smithsonite (zinc(II) carbonate), at a pressure of 6 GPa by r²SCAN -> volume 9.0 Å³ per atom [lab value: ZnCO3 (R-3c) at ambient pressure: volume = 9.39 Å³/atom (diffraction)]
AgMgSe2O6 (C2/m, #12) by SevenNet-l3i5 (machine-learned potential) -> volume 15.8 Å³ per atom